Simulation summary

Formula & Symmetry & Case & Functional & Remark & Result & experimental value \\
\hline
Ga$_{3}$Ni$_{7}$ & C2/m & - & GAM & - & near-Fermi-level density of states (DOS, window half-width ≈ 0.2 eV) 0.660 states/eV per atom & - \\
V4CrCo3 & P4/mmm & +1% biaxial strain in the (001) plane & SevenNet-l3i5 (machine-learned potential) & - & V/N 12.1 Å³/atom & - \\
LuO$_{6}$SbZn$_{2}$ & C2/m & - & mBJ & - & hole effective mass (harmonic mean over directions) 1.711 m0 & - \\
SSeSnZn & P6$_{3}$mc & under biaxial strain of -1% in the (0001) plane & r2SCAN+rVV10 & - & V/N 25.8 Å³/atom & - \\
Fe$_{2}$Ga$_{2}$Ir$_{2}$TiZr & I-4 & - & DFT-r2SCAN & - & crystallographic density D$_{x}$ 11.39 g cm⁻³; average distance from each atom to its closest neighbor 2.599 angstrom; a-axis length 6.088 angstrom; c-axis length 12.19 angstrom & - \\
AsCl$_{6}$Ga & R-3 & - & DFT-HSE06 & - & single-crystal elastic constant C33 76.24 GPa; single-crystal elastic constant C44 31.75 GPa; VRH Poisson's ratio 0.196; longitudinal sound speed in the polycrystalline material 4.392 km s⁻¹; aggregate shear-wave velocity V$_{S}$ 2.701 km s⁻¹; Debye temperature from elastic constants 312.6 K & - \\
AlCo$_{2}$GaPd$_{2}$Re$_{2}$ & P-4m2 & - & DFT-PBEsol & - & near-Fermi-level density of states (DOS, window half-width ≈ 0.2 eV) 0.943 states/eV per atom; spin polarisation near the Fermi level 10.12 %; VRH shear modulus G 57.04 GPa; Hill-averaged Young's modulus 158.2 GPa; single-crystal elastic constant C11 258.2 GPa; single-crystal elastic constant C12 209.0 GPa & - \\
SrMgCoGa2 & P4/mmm & spins alternating (110) planes & DFT-PBEsol & doubtful: the average over energy may be far from the value at the Fermi level itself, and can even change the other way & near-Fermi-level density of states (DOS, window half-width ≈ 0.4 eV) 0.587 states/eV per atom & - \\
As$_{4}$B$_{3}$Ga$_{3}$Sb$_{2}$ & P3m1 & under biaxial strain of -2.4% in the (0001) plane & DFT-r2SCAN & - & a-axis length 3.721 angstrom; crystallographic density D$_{x}$ 5.667 g cm⁻³; average distance from each atom to its closest neighbor 2.263 angstrom; min. Sb–1NN distance 2.279 angstrom & - \\
Cu$_{2}$Pd$_{3}$Sr & P6/mmm & - & SCAN & - & near-Fermi-level density of states (DOS, window half-width ≈ 0.2 eV) 0.408 states/eV per atom & - \\
O$_{5}$Ta$_{2}$ & Pmmn & - & LC-ωPBE & - & calculated minimum vertical band gap 9.444 eV & O5Ta2 (Amm2): band gap = 4.0 eV (powder, diffuse reflectance) \\
antifluorite ORb$_{2}$ & Fm-3m & pressurized to 2 GPa & MACE-MPA-0 (machine-learned potential) & - & V/N 24.9 Å³/atom & ORb2 (Fm-3m) at ambient pressure: volume = 25.52 Å³/atom (diffraction) \\